- wurtzite InN (space group P63mc): DFT (PBE) density 6.647 g/cm³, mean distance to the nearest neighbour 2.184 Å, lattice constant a 3.583 Å, lattice constant c 5.790 Å, mean distance from the In site to its 4 nearest neighbours 2.187 Å [experiment: density = 6810 kg/m³ (wurtzite, 300 K), a = 3.544 Å]
- ordered FeGa0.5Al0.5 (space group #123): MACE-MPA-0 (machine-learned potential) volume 12.1 Å³ per atom
- GaPO4 (space group #62): rSCAN (remark: doubtful: it includes the strain energy of another functional's geometry) energy of formation -2.34 eV per atom [experiment: GaPO4 (trigonal, P3121): formation enthalpy = -1413 kJ/mol]
- YbSi (space group #63), +1.6% strain along the [100] axis, no transverse cell relaxation: DFT (PBEsol) (remark: doubtful) mean Fermi velocity 3.668 10⁵ m/s
- RuCoAl2 (space group #123): DFT (PBE) lowest optical phonon at the zone centre (negative if imaginary) 173.8 cm⁻¹
- BiAlO3 (space group #160), +1.5% uniaxial deformation along [11-20]: DFT (PBE) hole mass (harmonic mean over directions) 1.420 m_e, energy relative to the unstrained cell 1.287 meV/atom, uniaxial stress, positive in tension 2.537 GPa
- Zr2CTl (space group P63/mmc), on the lattice of Zr2CSn: DFT (r2SCAN) calculated band gap 0.00 eV
- cubic CsPbF3 (space group Pm-3m), at 2 GPa: PBE+D3(BJ) calculated smallest direct gap 2.590 eV
- LiCaP (space group #189): DFT (r2SCAN) volume 19.4 Å³ per atom
- WReS2Se2 (space group #156): PET-OMat-S (machine-learned potential) (remark: doubtful: it includes the strain energy of another functional's geometry) energy of formation -0.42 eV per atom
- K5LiSe3 (space group #189), under 3 GPa pressure: r2SCANh calculated band gap 2.45 eV
- ScGaS3 (space group #156), under 1 GPa pressure: PBE+D3(BJ) (remark: doubtful) shortest distance from S to its first shell of neighbours 2.218 Å
- HfTe2I2, freestanding sheet: DFT (r2SCAN) ionization potential 5.51 eV
- BiMn2ScO6 (space group #146), under biaxial strain of -0.8% in the (0001) plane: DFT (PBE) (remark: doubtful: the gap is so narrow that the bands may be crossed or inverted) calculated band gap 0.10 eV
- MoRu2Al (space group #225): revPBE calculated band gap 0.00 eV
- KNaTiO3 (space group #15), +1.5% uniaxial deformation along [010]: DFT (PBE) (remark: doubtful) mean electron mass 3.86 electron masses
- In3P2Sb (space group #156): DFT (PBEsol) (remark: without LO-TO splitting) top optical phonon 310 cm⁻¹ [experiment: In3P2Sb (alloy, F-43m): highest zone-centre phonon = 295 cm⁻¹ (film, room-temperature Raman scattering)]
- Cd5ZnSSe5 (space group Pm), +3.6% uniaxial strain along [010]: mBJ calculated smallest direct gap 1.850 eV
- HgZnSTe (space group #25): PET-OMat-S+D3(BJ) (machine-learned potential) (remark: without LO-TO splitting) top optical phonon 245 cm⁻¹
- CrFeCo4Ge2 (space group #166), under biaxial strain of -1% in the (0001) plane: DFT (PBEsol) net moment 1.24 μB per atom
- 10H-ZnS, -1.5% uniaxial deformation along [11-20]: PET-OMat-S (machine-learned potential) energy relative to the unstrained cell 1.282 meV/atom, uniaxial stress, positive in tension -1.386 GPa
- SnTeO4 (space group #65): DFT (PBEsol) calculated smallest direct gap 1.743 eV
- FePtGeSi (space group #4): DFT (PBE) (remark: doubtful) energy of formation -0.25 eV per atom
- SnPSe3 (space group #14), -1% uniaxial deformation along [100]: DFT (PBE) volume 27.1 Å³ per atom [experiment: unstrained SnPSe3 (P21/c): volume = 25.23 Å³/atom (diffraction)]